DFT results

CaCsHF2 [P4/mmm] / AFQMC / cohesion energy: 4.005 eV/atom
PbO (lead oxide) [Pnma], 2D sheet, 1-layer / LAK / directionally averaged hole effective mass (harmonic mean): 0.604 m0
post-perovskite MgGeO3 [Cmcm] / B1WC / calculated maximum gap around the Fermi energy: 4.478 eV / calculated occupied-unoccupied gap: 4.478 eV [experimental value: MgGeO3 (Pbca): optical gap 5.68 eV (polycrystal, 295 K, diffuse reflectance)]
CeZn2Al2 intermetallic [I4/mmm], (100) surface, film thickness 6.2 Å / PBEsol (remark: doubtful) / nearest-neighbor distance averaged over all atoms: 2.632 Å / separation of the film's two opposite outermost atomic planes: 4.290 Å / shortest nearest-neighbor distance: 2.387 Å
LiTlZnSe2 (lithium thallium zinc selenide) [C2/m], neutral point defect Tl(Zn), 30-atom host supercell / SOGGA (remark: doubtful) / net spin magnetization integrated over the cell: 0.332 μB / largest single-site spin moment (m_max): 0.046 μB
Ba2LaRuO6 (barium lanthanum ruthenium oxide) [P-1], neutral point defect La(Ba), 30-atom simulation cell, with respect to the elemental phases / r²SCAN (remark: not the ground state) / E_form: -1.17 eV
BaSrAl4O8 [Imm2], neutral H interstitial, 28-atom cell, from the pure elements / TM (remark: doubtful: it includes the strain energy of another functional's geometry) / E_form: 2.79 eV
Na2LaYTeS3 [Pm] / r²SCAN / ΔH_f: -1.98 eV/atom
CaAu2Al intermetallic [R-3m] / PBEsol / electronic DOS in a window of about ±0.2 eV centered on the Fermi energy: 0.446 states/eV per atom / average electron speed at the Fermi level: 8.025 10⁵ m/s / Hill-averaged shear modulus G_H: 28.57 GPa / VRH Young's modulus: 74.16 GPa / elastic tensor component C11: 146.2 GPa / elastic tensor component C12: 65.74 GPa
CsLiI2 (cesium lithium iodide) [P4/nmm] / r2SCAN+rVV10 (remark: doubtful: it includes the strain energy of another functional's geometry) / ΔH_f: -1.78 eV/atom
CaRhP (calcium rhodium phosphide) [P213], (001) surface, film thickness 6.1 Å / PBEsol / electronic DOS in a window of about ±0.2 eV centered on the Fermi energy: 0.606 states/eV per atom
Ta2Zr2Se7S [P3m1], distant pair / r2SCAN+D3(BJ) / electronic DOS in a window of about ±0.4 eV centered on the Fermi energy: 0.351 states/eV per atom / pair interaction energy E_int (negative values indicate attraction): -0.127 eV
YMoN3 (yttrium molybdenum nitride) [P21/m] / r²SCAN / V/N: 15.4 Å³/atom
TaW3S2Se6 [Pm], As substituting for Se (site 5 of 6), 1 in 12 / rVV10 / electronic DOS in a window of about ±0.4 eV centered on the Fermi energy: 0.455 states/eV per atom
PtNi2Al3 intermetallic [Pmmm], point defect In(Al) (next to 6 Al, 6 Ni and 2 Pt), 1 out of 12 / PBEsol / electronic DOS in a window of about ±0.4 eV centered on the Fermi energy: 0.414 states/eV per atom
Zr2PdAl3 [P63/mmc] / r²SCAN / electronic DOS in a window of about ±0.4 eV centered on the Fermi energy: 0.812 states/eV per atom
InGa7Se4S4 [Pm], neutral S vacancy (site 2 of 4), 32-atom cell, from the pure elements / r2SCAN+D3(BJ)-ATM / E_form: 3.54 eV
SrIrIn4 intermetallic [Pmma] / optB88-vdW / electronic DOS in a window of about ±0.4 eV centered on the Fermi energy: 0.307 states/eV per atom
Ti3FeN [Cmcm], (110) surface, 5.7 Å film / HSE06 / WF: 2.96 eV
skutterudite Fe4EuP12, point defect Cr(Fe), 1 out of 8 / OFR2 (remark: doubtful: it includes the strain energy of another functional's geometry) / substitutional energy: 0.87 eV
Sc2AgGa intermetallic [Fm-3m], neutral point defect Ag(Sc), 32-atom simulation cell, with respect to the elemental phases / PET-OMat-S (machine-learned potential) / E_form: 0.89 eV
NaRhF6 (sodium rhodium fluoride) [Fm-3m], (001) surface, film thickness 8.3 Å / PBEsol / magnetization M: 0.25 Bohr magnetons per atom
La2Ru2Al intermetallic [Immm], (100) surface, film thickness 8.0 Å / HSE06 (remark: doubtful: it includes the strain energy of another functional's geometry) / surface energy per unit area: 1.08 J/m2
HgP2 (mercury phosphide) [Pna21] / GAM / directionally averaged hole effective mass (harmonic mean): 0.474 m0
Ag2Pt4SeS5 [Cm] / WC (remark: doubtful: the gap is so narrow that the bands may be crossed or inverted) / calculated energy band gap: 0.11 eV
HfNbMn2 intermetallic [Fm-3m], (110) surface, film thickness 8.7 Å / mBEEF (remark: doubtful: it includes the strain energy of another functional's geometry) / surface energy per unit area: 2.27 J/m2
Y2ScZn [P4mm], (110) surface, 4.8 Å film / r2SCAN+SOC / WF: 3.07 eV
LaPdIn intermetallic [P-62m], (10-10) surface, film thickness 19.7 Å / PBEsol / surface energy per unit area: 1.20 J/m2
brownmillerite Al2Ca2O5, point defect S(O) (site 3 of 3), 1 out of 20 / HSE06 / cell parameter a: 14.76 Å / unit-cell edge length b: 5.423 Å / cell length c: 5.255 Å / average nearest-neighbor distance at the doped site: 2.116 Å / change in average atomic volume: 3.552 %
Ga6P3As2Sb [Pm], neutral point defect Sb(As) (site 1 of 2), 24-atom simulation cell, with respect to the elemental phases / PBEsol / E_form: 0.58 eV
In2GaAl2As5 (indium gallium aluminum arsenide) [Imm2], (010) surface, film thickness 6.2 Å / r²SCAN / VBM depth below vacuum: 5.22 eV
FeCo5Ga2 [I4/mmm], Al substituting for Ga, 1 in 8 / r²SCAN / electronic DOS in a window of about ±0.4 eV centered on the Fermi energy: 0.601 states/eV per atom / spin polarization near the Fermi level: -47.65 % / net spin magnetization integrated over the cell: 43.57 μB / largest single-site spin moment (m_max): 3.071 μB